Computed values

LDA run on 1T-PtSe2 (P-3m1) finished: E_f = -0.43 eV per atom
PBEsol run on MgAl3B8 (Pmmm), +1.2% biaxial strain in the (001) plane (remark: without LO-TO splitting) finished: ω_max(Γ) = 955 1/cm
PBEsol run on RuCoAl2 (P4/mmm), P4/mmm order with 33% unlike pairs finished: atomic volume = 12.3 Å³/atom
PBE run on zinc-blende ScN finished: calculated band gap Eg = 2.43 eV [observed: ScN (rock salt, Fm-3m): band gap = 1.2 eV (ARPES)]
PBEsol run on ordered Mg0.25Cd0.5Zn0.25S (P3m1), P3m1 order with 20% unlike pairs finished: calculated band gap Eg = 1.36 eV
vdW-DF-cx run on CsLiMoS4 (F-43m) finished: conduction-band effective mass = 3.13 mₑ
PBEsol run on rutile GeO2, +2.4% biaxial strain in the (001) plane finished: cell length a = 4.532 Å, c = 2.848 Å, D_calc = 5.940 g cm⁻³, average nearest-neighbor distance ⟨dNN⟩ = 1.881 Å, d_min(O–first shell) = 1.881 Å, first-shell O bond distance (max.) = 1.976 Å [observed: unstrained GeO2 (rutile, P42/mnm): a = 4.39, c = 2.86 Å; unstrained GeO2 (tetragonal, P42/mnm): density = 6.24 g/cm³]
PBEsol run on ordered Sn0.25Ge0.5Si0.25O2 (Pm), -3% uniaxial strain along [010] finished: atomic volume = 9.6 Å³/atom
r2SCAN run on cubic BaTiO3, +1% uniaxial strain along [110], other dimensions held (remark: doubtful) finished: directionally averaged hole effective mass (harmonic mean) = 1.198 mₑ
PBE run on 2H-SiC, +1.5% biaxial strain in the (0001) plane, other dimensions held finished: lowest q = 0 optical phonon frequency ν_opt (minus sign if imaginary) = 255.9 1/cm
SevenNet-0 (machine-learned potential) run on Li2GeS3 (Cc) finished: lowest q = 0 optical phonon frequency ν_opt (minus sign if imaginary) = 69.18 1/cm
PBEsol run on Pb3Ti2O7 (I4/mmm) finished: atomic volume = 13.1 Å³/atom
PBE run on ordered PtNiGe0.5Si1.5 (Pm), +2.4% uniaxial strain along [001] finished: atomic volume = 14.3 Å³/atom
rev-vdW-DF2 run on Si2SbAsTe5 (P3m1), P3m1 order with 20% unlike pairs finished: cell length a = 4.148 Å, c = 16.75 Å, D_calc = 5.924 g cm⁻³, average nearest-neighbor distance ⟨dNN⟩ = 2.909 Å
r2SCAN run on ordered Ba0.5Sr0.5Hf0.5Zr0.5O3 (P2/m), at 8 GPa finished: conduction-band effective mass = 0.51 mₑ
PBE run on Mn2Fe3Ni5 (P2/m), +1.5% biaxial strain in the (001) plane finished: DOS within ~0.2 eV of EF = 0.729 states/eV per atom, spin polarization near EF = -41.96 %, maximum spin magnetic moment on a single atom = 3.357 μB, energy relative to the unstrained structure = 4.216 meV per atom, average in-plane stress (tensile positive) = 3.651 GPa